Simulation summary

crystal  space group  case  functional  remark  result  experimental value
SnSi3O8  P3  at 1.5 GPa  WC  -  me* 0.85 m₀  -
Cd3HgSe4  P-43m  -  HSE06@PBE  -  calculated band gap 0.97 eV  -
ZnSiN2  R3m  -  PBE  doubtful  static dielectric constant 11.4  -
AlGa₂PAs₂  I4̄m2, #119  +2% equibiaxial strain in (001)  GW (G0W0@PBEsol)  -  calculated Eg (direct) 1.534 eV  -
GeSi3  P3m1  +1.2% biaxial strain in the (0001) plane  RPBE  -  calculated Eg (direct) 0.305 eV  -
Zn₄Cd₄S₇Se  P3m1, #156  -  PBE  -  ΔHf -0.70 eV atom⁻¹  -
zinc-blende AlP  -  -  r²SCAN  without LO-TO splitting  highest-frequency Γ mode without LO–TO splitting 439 1/cm  zone-centre TO phonon = 439.4 cm⁻¹ (zincblende, single crystal)
LaRh3  R-3m  -  RPBE  -  cell volume per atom 18.9 A^3/atom  volume = 18.06 Å³/atom (diffraction)
CdHgZnTe3  P3m1  -  Stillinger-Weber (force field)  -  lowest zone-center optical phonon frequency (negative if imaginary) 20.69 1/cm  -
MnKCO₃F  P6̄m2, #187  -  r²SCAN  not the ground state  crystal density 3.153 g/cm³; nearest-neighbor distance averaged over all atoms 1.714 Å; cell parameter a 4.999 Å; c-axis length 4.211 Å; mean distance between the manganese site and the 2 closest atoms 2.106 Å  -
NiMnP  P6̄2m, #189  -0.8% equibiaxial strain in (0001)  PET-OMat-S (machine-learned potential)  -  E_strained − E_unstrained 0.758 meV per atom; mean in-plane stress (negative in compression) -0.964 GPa  -
CrTiC₂  P4/mmm, #123  -  LDA  not the ground state; doubtful  ΔHf -0.38 eV atom⁻¹  -